First-principles data

wurtzite ZnS was studied in vdW-DF-cx, where its elastic tensor component C$_{33}$ equals 145 GPa, its elastic tensor component C$_{44}$ equals 26.9 GPa and its elastic tensor component C$_{66}$ equals 31.5 GPa. As measured, ZnS (P63mc) has a C33 of 140 GPa (single crystal, ultrasonic), a C44 of 29 GPa (single crystal, ultrasonic) and a C66 of 32.4 GPa.

corundum-type V$_{2}$O$_{3}$ (space group R$\bar{3}$c, No. 167) was studied in revPBE, where its elastic tensor component C$_{33}$ equals 327 GPa, its elastic tensor component C$_{44}$ equals 122 GPa and its elastic tensor component C$_{66}$ equals 81.6 GPa. In experiments on it, the C33 is 332 GPa (trigonal, single crystal, 293 K, ultrasonic) and the C44 is 80 GPa (trigonal, single crystal, 293 K, ultrasonic).